tetragonal Al2Pd3 [I4/mmm, #139]
functional: r2SCAN
volume: 14.3 Å³ per atom

monoclinic V2EuK3O8 [P21/m, #11]
functional: r2SCAN
volume: 15.6 Å³ per atom
lab value: volume = 15.62 Å³/atom (diffraction)

skippenite (Bi2TeSe2)
functional: r2SCAN+rVV10
volume: 31.1 Å³ per atom
lab value: volume = 29.43 Å³/atom (diffraction)

orthorhombic CrScO4 [Cmmm, #65]
functional: r2SCAN+U
volume: 10.6 Å³ per atom

orthorhombic PdY2La [Pnma, #62]
functional: r2SCAN
volume: 29.9 Å³ per atom

tetragonal ThGeS [I4/mmm, #139]
functional: r2SCAN+rVV10
volume: 22.3 Å³ per atom
lab value: volume = 22.18 Å³/atom (diffraction)

YAuSi [P-62m]
functional: r2SCAN
volume: 19.6 Å³ per atom
lab value: YAuSi (P63mc): volume = 20.03 Å³/atom (diffraction)

orthorhombic FeMn3Ge2 [Ibam, #72]
functional: r2SCAN
volume: 14.6 Å³ per atom

trigonal InPt2Se3 [P-3m1, #164]
functional: vdW-DF3-opt2
volume: 21.5 Å³ per atom

rock-salt CdS [Fm-3m]
functional: HSE06+D3
volume: 19.4 Å³ per atom
lab value: CdS (F-43m): volume = 24.81 Å³/atom (diffraction)

orthorhombic Ga6Fe6Tb [Immm, #71]
functional: r2SCAN
volume: 14.2 Å³ per atom

monoclinic ScSe2 [C2/m, #12]
functional: r2SCAN
volume: 24.5 Å³ per atom

In14GaSn [P4/mmm]
functional: r2SCAN
volume: 25.9 Å³ per atom

Ba4Zr3TiO12 [P4/mmm]
functional: HSE06
volume: 14.2 Å³ per atom

Ti3SiN4 [Pm-3m]
functional: HSE06
volume: 9.3 Å³ per atom

orthorhombic FeCa2O4 [Cmce, #64]
functional: r2SCAN+U
volume: 11.9 Å³ per atom

rhombohedral Cu6Pd12Mn [R-3, #148]
functional: r2SCAN
volume: 14.0 Å³ per atom

cubic Fe4YDy [F-43m, #216]
functional: r2SCAN
volume: 16.4 Å³ per atom

orthorhombic AlPtCa [Pnma, #62]
functional: r2SCAN
volume: 19.9 Å³ per atom
lab value: volume = 19.82 Å³/atom (293 K, diffraction)

orthorhombic YbS2 [Fddd, #70]
functional: r2SCAN+D4
volume: 20.8 Å³ per atom
lab value: YbS2 (P4/nmm): volume = 19.06 Å³/atom (diffraction)

CrB2 [R-3m]
functional: r2SCAN
volume: 7.8 Å³ per atom
lab value: CrB2 (P6/mmm): volume = 7.82 Å³/atom (diffraction)

LaHo3S6 [P21/m]
functional: r2SCAN
volume: 23.7 Å³ per atom

tetragonal Sc2GeSe [I41/amd, #141]
functional: r2SCAN+rVV10
volume: 20.6 Å³ per atom

monoclinic Al2Co3B2 [P2/m, #10]
functional: r2SCAN
volume: 9.7 Å³ per atom

SbS [P-3m1]
functional: optB86b-vdW
volume: 25.4 Å³ per atom

CoGa2O4 [Fd-3m]
functional: r2SCAN
volume: 10.4 Å³ per atom

orthorhombic La2Te [Pnma, #62]
functional: r2SCAN+rVV10
volume: 33.0 Å³ per atom

monoclinic Ge2WO5 [P21/c, #14]
functional: r2SCAN+rVV10
volume: 15.7 Å³ per atom

CdSnSbP [Cc]
functional: HSEsol
volume: 28.8 Å³ per atom

Cu3PSe2S2 [Pmn21]
functional: r2SCAN
volume: 18.7 Å³ per atom

rhombohedral aluminum arsenite (AlAsO3) [R-3, #148]
functional: r2SCAN+rVV10
volume: 12.3 Å³ per atom

LaPtAu2 [C2/c]
functional: r2SCAN
volume: 21.6 Å³ per atom